PET-OMat-S (machine-learned potential) run on rhombohedral indium oxide, -1% biaxial strain in the (0001) plane finished: volume per atom = 13.2 Å³/atom [experiment: unstrained In2O3 (R-3c): volume 12.61 Å³/atom (diffraction)]
PBE+D3 run on As4P3Cl3 in Pc, +2.25% biaxial strain in the (001) plane, other dimensions held finished: conduction-band effective mass = 0.51 m_0
DFT (PBEsol) run on GeSi2O6 in C222, +2.4% biaxial strain in the (100) plane finished: elastic strain energy = 8.737 meV per atom, half-trace of the in-plane stress tensor (compression negative) = 3.998 GPa
DFT-LDA run on CaMnBi2 in P4/nmm, #129, +3.6% biaxial strain in the (100) plane finished: electronic DOS in a window of about ±0.2 eV centered on the Fermi energy = 0.299 states/eV per atom, largest atomic spin magnetic moment = 4.189 μ_B [experiment: CaMnBi2 (P4/nmm): ordered moment 3.73 μB (for Mn, at 10 K, by neutron diffraction, on a powder)]
PET-MAD-S 1.6 (machine-learned potential) run on Li2Be2AsSb in P-6m2, #187 finished: lowest zone-centre optic mode frequency (negative when imaginary) = 59.24 cm-1
DFT (PBEsol) run on Li2NbBiO6 in R-3, #148, +0.75% uniaxial strain along [0001] finished: mean transverse normal strain = -0.243 %
r2SCAN meta-GGA run on NaCl-type silver fluoride, -1% biaxial strain in the (110) plane (remark: doubtful) finished: electronic DOS in a window of about ±0.2 eV centered on the Fermi energy = 0.093 states/eV per atom
HSE06 hybrid DFT run on potassium nickel trifluoride in P4/mmm, #123, at 1.5 GPa finished: largest atomic spin magnetic moment = 1.798 μ_B [experiment: KNiF3 (perovskite, Pm-3m) at ambient pressure: ordered moment 1.9 μB (for Ni, neutron diffraction)]